Calculated properties

We ran PET-OMat-S (machine-learned potential) on CdCuO2 (P-4m2) and found that its Hill shear modulus is 30.08 GPa, its isotropic Young's modulus in the Voigt–Reuss–Hill (VRH) scheme is 82.49 GPa, its C$_{11}$ is 226.8 GPa, its C$_{12}$ is 174.9 GPa, its C$_{13}$ is 75.45 GPa and its C$_{33}$ is 81.82 GPa.
When Ge$_{6}$SiC$_{5}$ (Cm) (under 4 GPa) is calculated with r2SCAN, the density of electronic states g(E) within roughly 0.4 eV on either side of the Fermi level is 0.175 states/eV per atom.
We ran r2SCAN on CuMnP (P4/nmm) and found that its density of electronic states g(E) within roughly 0.2 eV on either side of the Fermi level is 0.173 states/eV per atom and its maximum site-projected spin moment is 3.481 μB.
We ran PBE0@PBE on alpha-quartz-type AlPO$_{4}$ (under biaxial strain of -1.6% in the (0001) plane) and found that its calculated energy band gap is 8.47 eV. Experimentally, unstrained AlPO4 (phase not stated) has an optical gap of 8.1 eV.
We ran PBEsol on Li2SbNbO6 (R-3) and found that its CBM effective mass is 0.71 m_0.
We ran PBE on La-123 (Ba$_{2}$LaCu$_{3}$O$_{7}$) (uniaxial [001] strain of -2%) and found that its average volume per atom is 14.1 Å³/atom.
When chair graphane (CH) is calculated with GW (G0W0 from PBE), the calculated direct band gap is 5.727 eV.
When TiSe (P6$_{3}$/mmc) is calculated with MACE-MPA-0 (machine-learned potential), the average volume per atom is 17.3 Å³/atom. Measurements on it find a volume of 17.06 Å³/atom (diffraction).